Calculated properties

PBE+D3(BJ) run on Se [No. 152] finished: volume per atom = 24.4 Å³ per atom; vs expt.: volume = 26.10 Å³/atom (diffraction)
vdW-DF2 run on CsPbI3 [P4/mbm], -1.5% biaxial strain in the (001) plane finished: E_strain = 2.581 meV atom⁻¹, mean in-plane stress (negative in compression) = -0.558 GPa
DFT-r2SCAN run on ThBiSe (thorium bismuth selenide) [No. 129] finished: lowest zone-centre optic mode frequency (negative when imaginary) = 53.18 cm^-1
PBE0@PBE run on GeSi₃O₈ [No. 65], +0.8% biaxial strain in the (001) plane finished: calculated band gap = 6.59 eV
DFT-PBEsol run on CeBaNaAsO₆ [No. 216], -3% biaxial strain in the (001) plane finished: volume per atom = 12.9 Å³ per atom
DFT-PBE run on ZrIrSi2 [Pmn21], on the lattice of TiIrSi2 finished: calculated band gap = 0.00 eV
DFT-PBEsol run on MnFeO₂ (manganese iron oxide) [No. 141] finished: N(E) within ~0.2 eV of E_F = 0.735 states/eV per atom, near-E_F spin polarization = -34.39 %, largest single-site spin moment (m_max) = 4.178 Bohr magnetons
SevenNet-0 (machine-learned potential) run on CaZrO2F2 [R3m] finished: bulk modulus = 124 GPa
DFT-r2SCAN run on TaWO₄ (tantalum tungsten oxide) [No. 119] finished: N(E) within ~0.2 eV of E_F = 0.220 states/eV per atom
vdW-DF-cx run on BiCuTeCl₂ [No. 63] finished: conduction-band effective mass = 0.32 m₀
DFT-PBEsol run on ThGe₂ (thorium germanide) [No. 141], -0.75% biaxial strain in the (001) plane finished: N(E) within ~0.2 eV of E_F = 0.543 states/eV per atom, E_strain = 0.932 meV atom⁻¹, mean in-plane stress (negative in compression) = -1.010 GPa
DFT-PBEsol run on InGaS3 [R32], +1.6% biaxial strain in the (0001) plane finished: strain along the (0001) plane normal = -1.304 %